1. ZnCd3S3Se in P3m1, #156: GLLB-SC calculated band gap 1.8 eV
2. CdZnBe2Se4 in I-4, #82: HSE06 calculated band gap 3.2 eV
3. WSSe in R3m, #160, 2 GPa: LDA calculated band gap 0.6 eV; vs experiment: WSSe (R3m): optical gap = 1.84 eV (film, 1 layer, photoluminescence band centre)
4. MnLiCsTe2 in I-4m2, #119, +1.6% (001) biaxial strain: GW (G₀W₀@r2SCAN) (remark: not the ground state) calculated band gap 2.9 eV
5. Ga5PAs3Sb in Imm2, #44: r2SCAN0 calculated band gap 2.0 eV
6. monoclinic indium digermanate: AM05 calculated band gap 2.1 eV; vs experiment: band gap = 4.43 eV
7. carborundum (SiC) in P-6m2, #187, [0001] axis strained uniaxially by -3%: HSE06 calculated band gap 2.5 eV; vs experiment: unstrained SiC (2H, P63mc): band gap = 3.3 eV
8. Rb2HgSe in Fm-3m, on the lattice of Cs2HgSe: M06-SX calculated band gap 2.5 eV
9. MgSe in R3m: HSE06 calculated band gap 3.6 eV; vs experiment: MgSe (zinc blende, F-43m): band gap = 4.05 eV (300 K)
10. InLaSeS in Pm, #6: HSE06 calculated band gap 0.6 eV
11. VBi2SbO8 in I-4, #82: r²SCAN calculated band gap 2.7 eV
12. hexagonal zinc monosulfide, 2 GPa: WC calculated band gap 2.1 eV; vs experiment: ZnS (2H, P63mc) at ambient pressure: band gap = 3.91 eV (2 K, gap at Gamma)
13. Ac3KCs2Te6 in C2/m, #12: LDA (VWN) calculated band gap 1.8 eV
14. RuFe3Sc4 in Im-3m, #229: HSE06 (remark: doubtful: the cell isn't fully relaxed) calculated band gap 0.0 eV
15. Ga5N3P2 in R3m, #160: rMS-RPBEl calculated band gap 0.0 eV
16. Ni6CuNb in Cmmm, #65, -2% (001) biaxial strain: r2SCAN+SOC calculated band gap 0.0 eV